Crystal & Symmetry & Case & Method & Remark & Highest-frequency Γ mode without LO–TO splitting [cm⁻¹] & expt. \\
\hline
rock-salt YN & Fm-3m & - & optB88-vdW & without LO-TO splitting & 194 & - \\
Cs$_{3}$Au$_{2}$I & Immm, No. 71 & - & PBEsol & without LO-TO splitting & 85 & - \\
orthorhombic Sb2Se3 & Pnma & - & rVV10 & without LO-TO splitting & 206 & highest zone-centre phonon 213.3 cm⁻¹ (orthorhombic Pbnm, single crystal, Raman spectroscopy) \\
CaC$_{2}$-III & - & - & PET-MAD-S 1.6+D3(BJ) (machine-learned potential) & without LO-TO splitting & 1929 & CaC2 (I4/mmm): highest zone-centre phonon 1864 cm⁻¹ (powder, Raman at room temperature) \\
AgCuCdGeSe4 & I-4 & - & PET-OMat-S (machine-learned potential) & without LO-TO splitting & 245 & - \\
TiIrRhCu & Pmmm & - & PBEsol & without LO-TO splitting & 241 & - \\
MgYAu$_{2}$Hg$_{2}$ & P$\bar{3}$m1, No. 164 & at the lattice parameters of MgYAu$_{2}$Zn$_{2}$ & HSE06 & without LO-TO splitting & 240 & - \\
CaCu$_{2}$SiTe$_{4}$ & I$\bar{4}$2m, No. 121 & - & HSE06 & without LO-TO splitting & 369 & - \\
α-VIr & - & under uniaxial strain of -1% in the [100] direction & r2SCAN & without LO-TO splitting & 357 & - \\
YGe3 & Cmcm & +2.4% biaxial strain in the (010) plane & rev-vdW-DF2 & without LO-TO splitting & 232 & - \\
BaPt$_{2}$Zn$_{4}$ & I4/mmm, No. 139 & - & MACE-MPA-0 (machine-learned potential) & without LO-TO splitting & 192 & - \\
wurtzite BAs & P6$_{3}$mc, No. 186 & at a pressure of 4 GPa & r2SCAN & without LO-TO splitting & 733 & BAs (zinc blende, F-43m) at ambient pressure: highest zone-centre phonon 697.7 cm⁻¹ (single crystal, Raman spectroscopy) \\
TiCu$_{3}$S$_{4}$ & P$\bar{4}$3m, No. 215 & - & PBEsol & without LO-TO splitting & 447 & - \\
Li$_{2}$CdGeS$_{2}$Te$_{2}$ & Fmm2, No. 42 & - & PBEsol & without LO-TO splitting & 414 & - \\
In$_{2}$ScAlO$_{6}$ & R$\bar{3}$, No. 148 & - & PET-OMat-S (machine-learned potential) & without LO-TO splitting & 644 & - \\
SrAgIrGe2 & I-4m2 & - & PET-OMat-S (machine-learned potential) & without LO-TO splitting & 203 & - \\
NaGeSb & P6$_{3}$mc, No. 186 & (0001) biaxial strain, ε = -1% & PET-OMat-S (machine-learned potential) & without LO-TO splitting & 218 & - \\
HfMoGe & Pnma, No. 62 & +4.5% biaxial strain in (100), no Poisson relaxation & r2SCAN & without LO-TO splitting & 256 & - \\
LaMgAg$_{2}$In$_{2}$ & P$\bar{3}$m1, No. 164 & - & HSE06 & without LO-TO splitting & 183 & - \\
RbAlTe$_{2}$ & I4/mcm, No. 140 & - & PBEsol & without LO-TO splitting & 337 & - \\
NbPt & Pmma, No. 51 & +1.6% uniaxial deformation along [001], cell otherwise fixed & HSE06 & without LO-TO splitting & 206 & - \\
Sc$_{2}$InYN$_{4}$ & P2/m, No. 10 & - & LDA & without LO-TO splitting & 628 & - \\
NaCl-type ScSe & - & (001) biaxial strain, ε = +2% & PBEsol & without LO-TO splitting & 255 & - \\
In$_{3}$Te$_{4}$ & R$\bar{3}$m, No. 166 & under uniaxial strain of -0.75% in the [1$\bar{1}$00] direction & rVV10 & without LO-TO splitting & 140 & - \\